r2SCAN run on LaAu5 [F-43m] finished: density of states within about 0.2 eV of the Fermi level = 0.515 states/eV per atom, Drude plasma energy (mean over directions) = 3.505 eV, resistivity times mean free path, ρλ (mean over directions) = 20.46 10⁻¹⁶ Ω m²
PBEsol run on CaSrBr2 [R-3m, No. 166], +3% uniaxial strain along [1-100], other dimensions held finished: density of states within about 0.2 eV of the Fermi level = 0.614 states/eV per atom, mean Fermi velocity = 3.336 10⁵ m/s, energy relative to the unstrained cell = 2.194 meV/atom, uniaxial stress, positive in tension = 0.585 GPa
HSE06 run on Zr2HfScN [P4/mmm, No. 123] finished: density of states within about 0.2 eV of the Fermi level = 0.712 states/eV per atom
SOGGA run on LaIrZn [P-6m2], +2.4% uniaxial strain along [1-100], other dimensions held finished: density of states within about 0.2 eV of the Fermi level = 0.485 states/eV per atom, mean Fermi velocity = 4.236 10⁵ m/s, energy relative to the unstrained cell = 5.249 meV/atom, uniaxial stress, positive in tension = 3.297 GPa
revTPSS run on BiInScO2 [I4mm, No. 107], -2.4% biaxial strain in the (001) plane finished: density of states within about 0.2 eV of the Fermi level = 0.192 states/eV per atom
BLYP run on Sr2NaLaIr [P4/mmm] finished: density of states within about 0.2 eV of the Fermi level = 0.588 states/eV per atom
LDA run on InPd4Au [P3m1, No. 156] finished: density of states within about 0.2 eV of the Fermi level = 1.011 states/eV per atom
r2SCAN+rVV10 run on Cu4IrTa [F-43m, No. 216] finished: density of states within about 0.2 eV of the Fermi level = 0.197 states/eV per atom
optB86b-vdW run on TiMoN2 [Amm2] finished: density of states within about 0.2 eV of the Fermi level = 0.272 states/eV per atom
LDA run on cubic Laves phase Cr2Ta finished: density of states within about 0.2 eV of the Fermi level = 1.032 states/eV per atom
PBEsol run on ZnCuSr2O4 [P4/mmm, No. 123], +1% biaxial strain in the (001) plane finished: density of states within about 0.2 eV of the Fermi level = 0.089 states/eV per atom, energy relative to the unstrained cell = 2.048 meV/atom, mean in-plane stress, positive in tension = 2.064 GPa
r2SCAN run on Au3Pt [Pmmm, No. 47] finished: density of states within about 0.2 eV of the Fermi level = 0.341 states/eV per atom, mean Fermi velocity = 8.245 10⁵ m/s, Drude plasma energy (mean over directions) = 6.672 eV, resistivity times mean free path, ρλ (mean over directions) = 11.16 10⁻¹⁶ Ω m²
r2SCAN+SOC run on PdV5 [Cmmm, No. 65], at 4.5 GPa finished: density of states within about 0.2 eV of the Fermi level = 0.832 states/eV per atom
WC run on Sn2NiInPd [P3m1, No. 156] finished: density of states within about 0.2 eV of the Fermi level = 0.513 states/eV per atom
HSE06 run on PtCu2Ag [Ama2, No. 40] finished: density of states within about 0.2 eV of the Fermi level = 0.243 states/eV per atom
SG4 run on Sn2La [P-3m1, No. 164], on the lattice of SrSn2 finished: density of states within about 0.2 eV of the Fermi level = 1.069 states/eV per atom, mean Fermi velocity = 4.183 10⁵ m/s, Drude plasma energy (mean over directions) = 4.593 eV, Drude plasma energy (in the basal plane) = 4.767 eV, Drude plasma energy (along c) = 4.222 eV, resistivity times mean free path, ρλ (mean over directions) = 12.08 10⁻¹⁶ Ω m²
r2SCAN-L run on ZnPdCuMg [F-43m, No. 216] finished: density of states within about 0.2 eV of the Fermi level = 0.328 states/eV per atom, mean Fermi velocity = 10.58 10⁵ m/s
HISS run on Ga2Cu4Zr3 [P-62m, No. 189] finished: density of states within about 0.2 eV of the Fermi level = 0.312 states/eV per atom
TASK run on LuAs2P [Pm], on the lattice of LaAs2P finished: density of states within about 0.2 eV of the Fermi level = 0.026 states/eV per atom
rVV10+U run on BiY2Te [R-3m, No. 166] finished: density of states within about 0.2 eV of the Fermi level = 0.466 states/eV per atom, mean Fermi velocity = 5.852 10⁵ m/s
rSCAN run on CeFeGe3 [I4mm], +1% uniaxial strain along [001] (remark: doubtful: the average over energy may be far from the value at the Fermi level itself, and can even change the other way) finished: density of states within about 0.2 eV of the Fermi level = 0.915 states/eV per atom
HISS+SOC run on W2P3 [P-6m2, No. 187] finished: density of states within about 0.2 eV of the Fermi level = 0.161 states/eV per atom
r2SCAN+rVV10 run on MnBaGe [P4/nmm, No. 129], -1% biaxial strain in the (100) plane finished: density of states within about 0.2 eV of the Fermi level = 0.566 states/eV per atom, spin polarisation near the Fermi level = 0.26 %, largest spin moment on one atom = 4.107 μB, energy relative to the unstrained cell = 1.044 meV/atom, mean in-plane stress, positive in tension = -0.560 GPa; vs experimental value: unstrained MnBaGe (P4/nmm): ordered moment = 3.7 μB (for Mn, by neutron diffraction)
LDA run on Hf2O [P42/mnm] finished: density of states within about 0.2 eV of the Fermi level = 0.449 states/eV per atom
r2SCAN run on CuWTi [I4mm, No. 107], on the lattice of TiWAl finished: density of states within about 0.2 eV of the Fermi level = 0.999 states/eV per atom, mean Fermi velocity = 2.780 10⁵ m/s, Drude plasma energy (mean over directions) = 4.041 eV, Drude plasma energy (in the basal plane) = 4.239 eV, Drude plasma energy (along c) = 3.612 eV, resistivity times mean free path, ρλ (mean over directions) = 10.55 10⁻¹⁶ Ω m²
r2SCAN+SOC run on Zr4N [Pm-3m, No. 221] finished: density of states within about 0.2 eV of the Fermi level = 0.842 states/eV per atom
TM run on Mn6N [P-31m], +0.8% biaxial strain in the (0001) plane (remark: doubtful: the cell isn't fully relaxed) finished: density of states within about 0.2 eV of the Fermi level = 1.093 states/eV per atom, energy relative to the unstrained cell = 1.818 meV/atom, mean in-plane stress, positive in tension = 3.729 GPa
HSE12s run on NiLaGe [I4_1md, No. 109] finished: density of states within about 0.2 eV of the Fermi level = 0.555 states/eV per atom
r2SCAN+SOC run on Al3InN3As [Pm, No. 6] finished: density of states within about 0.2 eV of the Fermi level = 0.048 states/eV per atom
PBEsol run on Mn2Ge [P6_3/mmc, No. 194], +3% shear strain between [0001] and [11-20] finished: density of states within about 0.2 eV of the Fermi level = 0.936 states/eV per atom, spin polarisation near the Fermi level = -19.17 %, largest spin moment on one atom = 2.159 μB, energy relative to the unstrained cell = 1.012 meV/atom, shear stress = 0.954 GPa
LDA (VWN) run on AlNiMo [P-6m2, No. 187] finished: density of states within about 0.2 eV of the Fermi level = 1.412 states/eV per atom, mean Fermi velocity = 2.244 10⁵ m/s, largest spin moment on one atom = 0.000 μB
LDA+SOC run on Pd2CaSb [R-3m, No. 166] finished: density of states within about 0.2 eV of the Fermi level = 0.445 states/eV per atom, mean Fermi velocity = 6.207 10⁵ m/s